DFT results

Compound  Symmetry  Case  Theory  Result  measured
HfWTi2O8  Cmm2  neutral Ti vacancy (site 1 of 2), 24-atom cell  PBEsol  average nearest-neighbor outward relaxation at the defect site 0.157 Å; largest displacement of a host atom 0.243 Å  -
tetragonal Cs2ClBr  P4/mmm  Va_Br^0 defect, 32-atom supercell, referenced to the pure elements  PET-OMat-S (machine-learned potential)  E_form 3.73 eV  -
In2NP  P3m1  (11-20) surface, 3.8 Å film  PBEsol  electron affinity χ 3.80 eV  -
orthorhombic Sr2SbVO6  Amm2  -  HSEsol  net magnetic moment μ 0.08 μB/atom  -
orthorhombic calcium chloride  Pnnm  (010) facet, 19.2 Å thin film  HSE06@PBE  electron affinity χ 1.99 eV  -
rhombohedral bismuth telluride  -  free-standing 2D crystal, 1L  HSE06@PBE  calculated electronic band gap 1.44 eV  Bi2Te3 (rhombohedral tetradymite, R-3m): band gap = 0.14 eV (film, 10 layers, 300 K, ARPES)
orthorhombic Sr-Pt-In compound SrPtIn2  Cmcm  (001) facet, 11.8 Å thin film  PBEsol  ⟨dNN⟩ 2.832 Å; film thickness t from the outermost nuclear positions 10.85 Å; shortest interatomic distance 2.732 Å  -
Al5P2As3  Cm  neutral P vacancy (site 1 of 2), 30-atom cell, from the pure elements  SevenNet-l3i5 (machine-learned potential)  E_form 3.83 eV  -